{"formula": "WLaSbO6", "sg": "#14", "xc": "r2SCAN", "density [g/cm³]": 6.61, "energy above competing phases [meV/atom]": 86, "cohesive energy [eV/atom]": 6.00}
{"formula": "Rb3Ga10Sb7 (rubidium gallium antimonide)", "sg": "#109", "xc": "r2SCAN+rVV10", "formation energy [eV per atom]": -0.34}
{"formula": "Rb2TiI6O18", "sg": "#148", "xc": "r2SCAN", "electronic permittivity by r2SCAN": 4.08}
{"formula": "Ca6ZrO8 (calcium zirconium oxide)", "sg": "#225", "xc": "r2SCAN", "shear modulus [GPa]": 73, "Young's modulus [GPa]": 179}
{"formula": "Ti4MgC2N3", "sg": "#71", "xc": "r2SCAN", "magnetic moment [μB per atom]": 0.00}
{"formula": "Ca5Cu4AuN5 (calcium copper gold nitride)", "sg": "#84", "xc": "HSE06", "theoretical least direct gap [eV]": 1.26, "theoretical band gap with spin-orbit coupling [eV]": 1.10}
{"formula": "ZnCdAsI", "sg": "#33", "xc": "r2SCAN+rVV10", "density [g/cm³]": 5.31, "energy above competing phases [meV/atom]": 17, "cohesive energy [eV/atom]": 2.25}
{"formula": "Cu2BaGeSe4", "sg": "#152", "case": "arsenic on the selenium site", "xc": "the study of a defect (r2SCAN, along one configuration coordinate)", "defect's Huang-Rhys factor": 5.9}
{"formula": "ordered Hg0.75Cd0.25Se", "sg": "#31", "xc": "r2SCAN+rVV10", "magnetic moment [μB per atom]": 0.00}
{"formula": "V3Te (vanadium telluride)", "sg": "#223", "xc": "r2SCAN", "bulk modulus [GPa]": 191}
{"formula": "ordered BeTe0.75Se0.25", "sg": "#121", "xc": "r2SCAN", "formation energy [eV per atom]": -0.56}
{"formula": "α-cristobalite germanium dioxide", "xc": "HSE06", "volume [Å³ per atom]": 15.6, "measured": "GeO2 (P42/mnm): volume = 9.26 Å³/atom (diffraction)"}